At the MS2 level, L12 SnNi3 [Pm-3m] shows a computed VBM–CBM gap of 0.00 eV. As measured, SnNi3 (P63/mmc) has a band gap of 0 eV (metallic, no gap). At the DFT (r2SCAN) level, Ga4N3P [R3m] (at p = 4 GPa) shows a relative volume change of -2.521 %. According to vdW-DF3-opt2, CaAuHg3 [I4mm] has an average volume per atom of 24.8 Å^3/atom. According to BLYP, Ag4Pd2Ti [C2/m] (uniaxial ε_[010] = +1%, ε⊥ = 0) has an electronic DOS in a window of about ±0.2 eV centered on the Fermi energy of 0.474 states/eV per atom.